| compound | space group | case | functional | calculated min. direct gap [eV] | experiment |
|---|---|---|---|---|---|
| AlB3N4 | Pm | uniaxial [100] strain of -1% | GFN1-xTB (tight binding) | 0.799 | - |
| half-Heusler TiCoSb | - | -1.2% (111) biaxial strain | GW (G0W0@PBE) | 2.047 | - |
| orthorhombic GeS | - | - | r2SCAN | 1.355 | smallest direct gap = 1.7 eV (single crystal, 20 K, photoreflectance) |
| cubic ThO2 | - | -2% (001) biaxial strain | PBEsol+D3(BJ)-ATM | 4.482 | unstrained ThO2 (fluorite, Fm-3m): band gap = 6.0 eV |